CdGePSb (Cc, #9), P1 order with 67% unlike pairs by PBEsol → ΔE relative to the I212121 configuration -28.57 meV atom⁻¹
titanium aluminum carbide (Ti5Al2C3) (R-3m, #166), -1% biaxial strain in the (11-20) plane by optB88-vdW → D(E) averaged from about 0.2 eV below to about 0.2 eV above EF 0.337 states/eV per atom
C10H8N2 (P21/c, #14), at 1.5 GPa by HSE06+BSE → binding energy Eb of the lowest-energy direct exciton 1.112 eV, optical gap (lowest bright exciton) 2.924 eV, RI at 589 nm (incl. excitons) 1.997
Co-Al-Ni compound Co4Al3Ni (Immm, #71) by EAM (force field) → frequency of the lowest Γ-point optical mode (negative values denote imaginary frequencies) 32.48 cm⁻¹
Ti (R-3m), +0.8% uniaxial strain along [1-100] by PET-OMAD-S (machine-learned potential) → V/N 16.7 Å^3/atom; vs experimental value: unstrained Ti (P63/mmc): volume = 17.64 Å³/atom (diffraction)
MnCO3 (P2/c), spins up-up-down by PBEsol → magnetization M 0.33 μB per atom
Ti5Se3S (Cm, #8) by optPBE-vdW → V/N 18.0 Å^3/atom
TlSe-type InGaSe2 (I4/mcm), +3.6% biaxial strain in the (001) plane, other dimensions held by HSE06 → theoretical Eg^dir 0.562 eV, strain energy 11.23 meV atom⁻¹, avg. in-plane stress (+ = tension) 1.740 GPa
Ti-Cu-Al compound TiCu2Al5 (I4/mmm, #139) by PBEsol → B0 121 GPa
Mg2Sb2O7 (P-1, #2) by r2SCAN (remark: doubtful) → V/N 12.3 Å^3/atom
Hf-Co-Au compound Hf2Co2Au (P4/mbm, #127) by HSE06 → V/N 15.7 Å^3/atom
GeBi2Te4 (R-3m) by r²SCAN+rVV10 → hole effective mass (harmonic mean over directions) 0.162 m₀
RuCu3Al3 (R3m) by HISS → D(E) averaged from about 0.2 eV below to about 0.2 eV above EF 0.331 states/eV per atom
magnesium gold phosphide (Mg2Au5P2) (P4/mmm, #123) by vdW-DF3-opt2 (remark: doubtful: it includes the strain energy of another functional's geometry) → formation energy from the elements -0.14 eV per atom
Ga3B3As4Bi2 (P3m1), +4.5% uniaxial strain along [11-20], other dimensions held by PBEsol → strain energy 17.41 meV atom⁻¹, uniaxial stress (+ tensile, − compressive) 5.886 GPa
Ti2Se3Te (P-6m2), +2.4% uniaxial strain along [0001] by r²SCAN+D3(BJ) → average transverse strain -0.253 %
tungsten molybdenum selenide (W2MoSe6) (P-6m2, #187) by sX-LDA → theoretical Eg^dir 1.605 eV
Hf4CrN4 (I4/m) by BEEF-vdW → theoretical band gap Eg 0.00 eV
In2AlSbAs2 (Imm2, #44) by PBEsol → theoretical band gap Eg 0.00 eV
Ta-Zn compound Ta2Zn (Fmmm, #69) by r2SCAN (remark: doubtful: two programs disagree under PBEsol) → cell length c 13.14 angstrom
Sn2HgZnS4 (R3m) by r2SCAN → formation energy from the elements -0.36 eV per atom
Cu2ZnTiS2Se2 (Fmm2, #42) by optB86b-vdW → hole effective mass (harmonic mean over directions) 0.909 m₀
gallium tantalum oxide (GaTaO4) (Pnc2, #30) by GW (G₀W₀@r²SCAN) → theoretical band gap Eg 5.25 eV; vs experimental value: GaTaO4 (P2/c): band gap = 4.61 eV (powder, diffuse reflectance)
Rb2GeClBr5 (I4mm, #107), +1.6% biaxial strain in the (001) plane by r2SCAN → strain energy 0.836 meV atom⁻¹, avg. in-plane stress (+ = tension) 0.281 GPa